Calculated properties

Compound  Symmetry  System  Theory  Remark  Result  observed
zinc-blende carborundum  -  ε_[110] = -1.6%, uniaxial  PBEsol on HSE06 bands+SOC  -  directionally averaged electron mobility at 300 K 2357 cm² V⁻¹ s⁻¹; electron mobility along the stress direction at 300 K 2014 cm² V⁻¹ s⁻¹; mean electron mobility transverse to the applied stress at 300 K 2528 cm² V⁻¹ s⁻¹; hole mobility at 300 K averaged over x, y and z 366.8 cm² V⁻¹ s⁻¹; μh along the stress axis at 300 K 766.5 cm² V⁻¹ s⁻¹; average hole mobility perpendicular to the stress at 300 K 166.9 cm² V⁻¹ s⁻¹  unstrained SiC (3C, F-43m): electron mobility 1000 cm²/(V s) (low field); unstrained SiC (β (cubic), F-43m): hole mobility 50 cm²/(V s)
w-indium mononitride  -  ε_[0001] = -0.5%, uniaxial  PBEsol on HSE06 bands+SOC  doubtful: the result may have an error that comes from the set-up or the analysis  directionally averaged electron mobility at 300 K 5044 cm² V⁻¹ s⁻¹; electron mobility along the stress direction at 300 K 4429 cm² V⁻¹ s⁻¹; mean electron mobility transverse to the applied stress at 300 K 5351 cm² V⁻¹ s⁻¹  unstrained InN (wurtzite, P63mc): electron mobility 3200 cm²/(V s)
zinc-blende beryllium selenide  F-43m  at p = 20 GPa  PBEsol on HSE06 bands+SOC  -  directionally averaged electron mobility at 300 K 1443 cm² V⁻¹ s⁻¹; hole mobility at 300 K averaged over x, y and z 655.4 cm² V⁻¹ s⁻¹  -
wurtzite ZnO  P63mc  -0.5% biaxial strain in the (0001) plane  PBEsol on HSE06 bands+SOC  -  directionally averaged electron mobility at 300 K 316.8 cm² V⁻¹ s⁻¹; mean μe in the strained plane at 300 K 337.8 cm² V⁻¹ s⁻¹; μe at 300 K (⊥ strained plane) 274.8 cm² V⁻¹ s⁻¹  unstrained ZnO (adamantine, P63mc): electron mobility 200 cm²/(V s) (300 K, Hall mobility)
α-germanium  -  (001) plane strained biaxially by -1.5%  PBEsol on HSE06 bands+SOC  -  directionally averaged electron mobility at 300 K 3180 cm² V⁻¹ s⁻¹; mean μe in the strained plane at 300 K 3141 cm² V⁻¹ s⁻¹; μe at 300 K (⊥ strained plane) 3259 cm² V⁻¹ s⁻¹; hole mobility at 300 K averaged over x, y and z 11480 cm² V⁻¹ s⁻¹; mean in-plane hole mobility at 300 K (plane of strain) 14360 cm² V⁻¹ s⁻¹  unstrained Ge (diamond cubic, Fd-3m): electron mobility 0.39 m²/(V s) (298 K), hole mobility 0.19 m²/(V s) (298 K)
delafossite silver indium oxide  R-3m  (0001) plane strained biaxially by -1%  PBEsol on HSE06 bands+SOC  -  directionally averaged electron mobility at 300 K 347.5 cm² V⁻¹ s⁻¹; mean μe in the strained plane at 300 K 301.7 cm² V⁻¹ s⁻¹; μe at 300 K (⊥ strained plane) 439.1 cm² V⁻¹ s⁻¹; hole mobility at 300 K averaged over x, y and z 21.13 cm² V⁻¹ s⁻¹; mean in-plane hole mobility at 300 K (plane of strain) 22.32 cm² V⁻¹ s⁻¹; component of the hole mobility tensor normal to the strained plane at 300 K 18.75 cm² V⁻¹ s⁻¹  AgInO2 (delafossite, R-3m): electron mobility 1.4 cm²/(V s) (film, 3.3e+20 carriers per cm³, 298 K, Hall mobility, n-type, Sn doped)
InAlPAs  P3m1  -  PBEsol on HSE06 bands+SOC  -  directionally averaged electron mobility at 300 K 825.6 cm² V⁻¹ s⁻¹; μe in the basal plane at 300 K 889.3 cm² V⁻¹ s⁻¹; electron mobility along the c axis at 300 K 698.4 cm² V⁻¹ s⁻¹; mean μe in the strained plane at 300 K 889.3 cm² V⁻¹ s⁻¹; μe at 300 K (⊥ strained plane) 698.4 cm² V⁻¹ s⁻¹; hole mobility at 300 K averaged over x, y and z 187.6 cm² V⁻¹ s⁻¹  -
zinc-blende BP  F-43m  +0.8% uniaxial strain along [001]  PBEsol on HSE06 bands+SOC  -  directionally averaged electron mobility at 300 K 1635 cm² V⁻¹ s⁻¹; electron mobility along the stress direction at 300 K 2300 cm² V⁻¹ s⁻¹; mean electron mobility transverse to the applied stress at 300 K 1303 cm² V⁻¹ s⁻¹; hole mobility at 300 K averaged over x, y and z 1460 cm² V⁻¹ s⁻¹; μh along the stress axis at 300 K 1771 cm² V⁻¹ s⁻¹; average hole mobility perpendicular to the stress at 300 K 1305 cm² V⁻¹ s⁻¹  unstrained BP (sphalerite, F-43m): hole mobility 70 cm²/(V s) (300 K, low-temperature form); unstrained BP (zincblende, F-43m): electron mobility 40 cm²/(V s) (300 K, approximate)
TiSiC2  P-4m2  -  PBEsol on HSE06 bands+SOC  doubtful  directionally averaged electron mobility at 300 K 738.6 cm² V⁻¹ s⁻¹; μe in the basal plane at 300 K 456.9 cm² V⁻¹ s⁻¹; hole mobility at 300 K averaged over x, y and z 177.0 cm² V⁻¹ s⁻¹; μh,c (300 K) 314.1 cm² V⁻¹ s⁻¹  -
zinc-blende magnesium selenide  -  -  PBEsol on HSE06 bands+SOC  -  directionally averaged electron mobility at 300 K 300.6 cm² V⁻¹ s⁻¹; hole mobility at 300 K averaged over x, y and z 14.61 cm² V⁻¹ s⁻¹  -
HfSiC2  P-4m2  (001) plane strained biaxially by +1.5%  PBEsol on HSE06 bands+SOC  -  directionally averaged electron mobility at 300 K 478.1 cm² V⁻¹ s⁻¹; mean μe in the strained plane at 300 K 603.8 cm² V⁻¹ s⁻¹; μe at 300 K (⊥ strained plane) 226.6 cm² V⁻¹ s⁻¹; hole mobility at 300 K averaged over x, y and z 253.6 cm² V⁻¹ s⁻¹; mean in-plane hole mobility at 300 K (plane of strain) 162.6 cm² V⁻¹ s⁻¹; component of the hole mobility tensor normal to the strained plane at 300 K 435.4 cm² V⁻¹ s⁻¹  -
MgGeN2 (magnesium germanium nitride)  P3m1  (0001) plane strained biaxially by -3%  PBEsol on HSE06 bands+SOC  -  directionally averaged electron mobility at 300 K 549.7 cm² V⁻¹ s⁻¹; mean μe in the strained plane at 300 K 574.0 cm² V⁻¹ s⁻¹; μe at 300 K (⊥ strained plane) 501.1 cm² V⁻¹ s⁻¹  -
cubic zinc monosulfide  -  at p = 12 GPa  PBEsol on HSE06 bands+SOC  -  directionally averaged electron mobility at 300 K 146.1 cm² V⁻¹ s⁻¹; hole mobility at 300 K averaged over x, y and z 68.96 cm² V⁻¹ s⁻¹  ZnS (cubic, F-43m) at ambient pressure: hole mobility 0.001 m²/(V s) (298 K); ZnS (sphalerite, F-43m) at ambient pressure: electron mobility 180 cm²/(V s) (298 K)
CuAu-ordered GaAlN2  -  -  PBEsol on HSE06 bands+SOC  -  directionally averaged electron mobility at 300 K 938.5 cm² V⁻¹ s⁻¹; μe in the basal plane at 300 K 999.4 cm² V⁻¹ s⁻¹; electron mobility along the c axis at 300 K 816.7 cm² V⁻¹ s⁻¹; mean μe in the strained plane at 300 K 999.4 cm² V⁻¹ s⁻¹; μe at 300 K (⊥ strained plane) 816.7 cm² V⁻¹ s⁻¹; hole mobility at 300 K averaged over x, y and z 63.23 cm² V⁻¹ s⁻¹  Al0.5Ga0.5N (alloy, P63mc): electron mobility 74 cm²/(V s) (film, 4.4e+18 carriers per cm³, n-type, Si-In co-doped), electron mobility 33.6 cm²/(V s) (film, doped, 1.4e+18 carriers per cm³, 295 K, Hall mobility, van der Pauw Hall effect); Al0.5Ga0.5N (alloy, wurtzite, P63mc): hole mobility 2.7 cm²/(V s) (film, 2.2e+17 carriers per cm³, p-type, Mg-doped, on AlN/sapphire template)
B2PSb  R3m  ε_[0001] = -1.5%, uniaxial  PBEsol on HSE06 bands+SOC  -  directionally averaged electron mobility at 300 K 468.6 cm² V⁻¹ s⁻¹; electron mobility along the stress direction at 300 K 409.2 cm² V⁻¹ s⁻¹; mean electron mobility transverse to the applied stress at 300 K 498.2 cm² V⁻¹ s⁻¹  -
BaAlGeH  P3m1  -  PBEsol on HSE06 bands+SOC  -  directionally averaged electron mobility at 300 K 132.1 cm² V⁻¹ s⁻¹; μe in the basal plane at 300 K 174.5 cm² V⁻¹ s⁻¹; electron mobility along the c axis at 300 K 47.22 cm² V⁻¹ s⁻¹; hole mobility at 300 K averaged over x, y and z 165.0 cm² V⁻¹ s⁻¹; basal-plane hole mobility at 300 K 205.6 cm² V⁻¹ s⁻¹; μh,c (300 K) 83.89 cm² V⁻¹ s⁻¹  -
CaGaSiH  P3m1  -  PBEsol on HSE06 bands+SOC  -  directionally averaged electron mobility at 300 K 291.5 cm² V⁻¹ s⁻¹; μe in the basal plane at 300 K 353.9 cm² V⁻¹ s⁻¹; electron mobility along the c axis at 300 K 166.7 cm² V⁻¹ s⁻¹; hole mobility at 300 K averaged over x, y and z 412.5 cm² V⁻¹ s⁻¹; basal-plane hole mobility at 300 K 456.3 cm² V⁻¹ s⁻¹; μh,c (300 K) 325.1 cm² V⁻¹ s⁻¹  -
AlBNAs  R3m  -3% uniaxial strain along [0001]  PBEsol on HSE06 bands+SOC  -  directionally averaged electron mobility at 300 K 360.3 cm² V⁻¹ s⁻¹; electron mobility along the stress direction at 300 K 366.2 cm² V⁻¹ s⁻¹; mean electron mobility transverse to the applied stress at 300 K 357.4 cm² V⁻¹ s⁻¹  -
zinc-blende cadmium monosulfide  F-43m  (111) plane strained biaxially by -0.75%  PBEsol on HSE06 bands+SOC  -  directionally averaged electron mobility at 300 K 386.0 cm² V⁻¹ s⁻¹; mean μe in the strained plane at 300 K 380.6 cm² V⁻¹ s⁻¹; μe at 300 K (⊥ strained plane) 396.9 cm² V⁻¹ s⁻¹; hole mobility at 300 K averaged over x, y and z 31.91 cm² V⁻¹ s⁻¹; mean in-plane hole mobility at 300 K (plane of strain) 37.34 cm² V⁻¹ s⁻¹; component of the hole mobility tensor normal to the strained plane at 300 K 21.06 cm² V⁻¹ s⁻¹  unstrained CdS (P63mc): hole mobility 0.005 m²/(V s) (300 K, pure); unstrained CdS (sphalerite, F-43m): electron mobility 20 cm²/(V s)
GaYN2  P-4m2  -  PBEsol on HSE06 bands+SOC  doubtful  directionally averaged electron mobility at 300 K 504.6 cm² V⁻¹ s⁻¹; μe in the basal plane at 300 K 493.3 cm² V⁻¹ s⁻¹; electron mobility along the c axis at 300 K 527.1 cm² V⁻¹ s⁻¹  -
zinc-blende aluminium arsenide  -  -  PBEsol on HSE06 bands+SOC  -  directionally averaged electron mobility at 300 K 462.3 cm² V⁻¹ s⁻¹; hole mobility at 300 K averaged over x, y and z 189.8 cm² V⁻¹ s⁻¹  electron mobility 280 cm²/(V s) (300 K, weak doping limit), hole mobility 100 cm²/(V s) (zincblende)
α-beryllium monoxide  -  at p = 20 GPa  PBEsol on HSE06 bands+SOC  -  directionally averaged electron mobility at 300 K 323.3 cm² V⁻¹ s⁻¹; μe in the basal plane at 300 K 338.6 cm² V⁻¹ s⁻¹; electron mobility along the c axis at 300 K 292.6 cm² V⁻¹ s⁻¹  -
SrAlSiH  P3m1  -  PBEsol on HSE06 bands+SOC  doubtful: the k-mesh, or the interpolation on it, may be too coarse  directionally averaged electron mobility at 300 K 150.3 cm² V⁻¹ s⁻¹; μe in the basal plane at 300 K 207.4 cm² V⁻¹ s⁻¹; electron mobility along the c axis at 300 K 36.10 cm² V⁻¹ s⁻¹  -
B3N2P  I-4m2  +1% biaxial strain in the (100) plane  PBEsol on HSE06 bands+SOC  -  directionally averaged electron mobility at 300 K 450.1 cm² V⁻¹ s⁻¹; mean μe in the strained plane at 300 K 463.0 cm² V⁻¹ s⁻¹; μe at 300 K (⊥ strained plane) 424.3 cm² V⁻¹ s⁻¹; mean in-plane hole mobility at 300 K (plane of strain) 11.63 cm² V⁻¹ s⁻¹  -
Ga2AlN3  I-4m2  +1% biaxial strain in the (001) plane  PBEsol on HSE06 bands+SOC  -  directionally averaged electron mobility at 300 K 1264 cm² V⁻¹ s⁻¹; mean μe in the strained plane at 300 K 1261 cm² V⁻¹ s⁻¹; μe at 300 K (⊥ strained plane) 1271 cm² V⁻¹ s⁻¹; hole mobility at 300 K averaged over x, y and z 52.23 cm² V⁻¹ s⁻¹; mean in-plane hole mobility at 300 K (plane of strain) 51.96 cm² V⁻¹ s⁻¹; component of the hole mobility tensor normal to the strained plane at 300 K 52.77 cm² V⁻¹ s⁻¹  -
ScYAlN3  P3m1  -  PBEsol on HSE06 bands+SOC  -  directionally averaged electron mobility at 300 K 495.4 cm² V⁻¹ s⁻¹; μe in the basal plane at 300 K 498.6 cm² V⁻¹ s⁻¹; electron mobility along the c axis at 300 K 489.0 cm² V⁻¹ s⁻¹; hole mobility at 300 K averaged over x, y and z 312.2 cm² V⁻¹ s⁻¹; basal-plane hole mobility at 300 K 211.2 cm² V⁻¹ s⁻¹; μh,c (300 K) 514.1 cm² V⁻¹ s⁻¹  -
ZnGeN2 (zinc germanium dinitride)  R-3m  (0001) plane strained biaxially by +1.2%  PBEsol on HSE06 bands+SOC  -  directionally averaged electron mobility at 300 K 186.7 cm² V⁻¹ s⁻¹; mean μe in the strained plane at 300 K 203.1 cm² V⁻¹ s⁻¹; μe at 300 K (⊥ strained plane) 153.8 cm² V⁻¹ s⁻¹; hole mobility at 300 K averaged over x, y and z 61.02 cm² V⁻¹ s⁻¹; mean in-plane hole mobility at 300 K (plane of strain) 49.78 cm² V⁻¹ s⁻¹; component of the hole mobility tensor normal to the strained plane at 300 K 83.52 cm² V⁻¹ s⁻¹  ZnGeN2 (alloy, P63mc): electron mobility 17 cm²/(V s) (film, 295 K, Hall mobility, Hall effect)
zinc-blende aluminum monophosphide  F-43m  -  PBEsol on HSE06 bands+SOC  -  directionally averaged electron mobility at 300 K 521.6 cm² V⁻¹ s⁻¹; electron mobility along the stress direction at 300 K 521.6 cm² V⁻¹ s⁻¹; mean electron mobility transverse to the applied stress at 300 K 521.6 cm² V⁻¹ s⁻¹; hole mobility at 300 K averaged over x, y and z 96.74 cm² V⁻¹ s⁻¹; μh along the stress axis at 300 K 96.74 cm² V⁻¹ s⁻¹; average hole mobility perpendicular to the stress at 300 K 96.74 cm² V⁻¹ s⁻¹  electron mobility 80 cm²/(V s) (zincblende, 300 K, intrinsic)
Sc2AlN3  P-3m1  -  PBEsol on HSE06 bands+SOC  -  directionally averaged electron mobility at 300 K 584.9 cm² V⁻¹ s⁻¹; μe in the basal plane at 300 K 589.8 cm² V⁻¹ s⁻¹; electron mobility along the c axis at 300 K 575.0 cm² V⁻¹ s⁻¹; hole mobility at 300 K averaged over x, y and z 385.1 cm² V⁻¹ s⁻¹; basal-plane hole mobility at 300 K 251.8 cm² V⁻¹ s⁻¹; μh,c (300 K) 651.6 cm² V⁻¹ s⁻¹  -
antifluorite dimagnesium silicide  -  ε_[110] = -0.75%, uniaxial  PBEsol on HSE06 bands+SOC  -  directionally averaged electron mobility at 300 K 524.9 cm² V⁻¹ s⁻¹; electron mobility along the stress direction at 300 K 463.8 cm² V⁻¹ s⁻¹; mean electron mobility transverse to the applied stress at 300 K 555.4 cm² V⁻¹ s⁻¹; hole mobility at 300 K averaged over x, y and z 185.6 cm² V⁻¹ s⁻¹; μh along the stress axis at 300 K 313.3 cm² V⁻¹ s⁻¹  unstrained Mg2Si (antifluorite, Fm-3m): electron mobility 400 cm²/(V s), hole mobility 70 cm²/(V s) (298 K)
Sr2ZnN2  I4/mmm  -  PBEsol on HSE06 bands+SOC  -  directionally averaged electron mobility at 300 K 85.24 cm² V⁻¹ s⁻¹; μe in the basal plane at 300 K 56.24 cm² V⁻¹ s⁻¹; electron mobility along the c axis at 300 K 143.2 cm² V⁻¹ s⁻¹  -
InGaN2  P3m1  -  PBEsol on HSE06 bands+SOC  -  directionally averaged electron mobility at 300 K 1699 cm² V⁻¹ s⁻¹; μe in the basal plane at 300 K 1606 cm² V⁻¹ s⁻¹; electron mobility along the c axis at 300 K 1884 cm² V⁻¹ s⁻¹; mean μe in the strained plane at 300 K 1606 cm² V⁻¹ s⁻¹; μe at 300 K (⊥ strained plane) 1884 cm² V⁻¹ s⁻¹; hole mobility at 300 K averaged over x, y and z 48.26 cm² V⁻¹ s⁻¹  -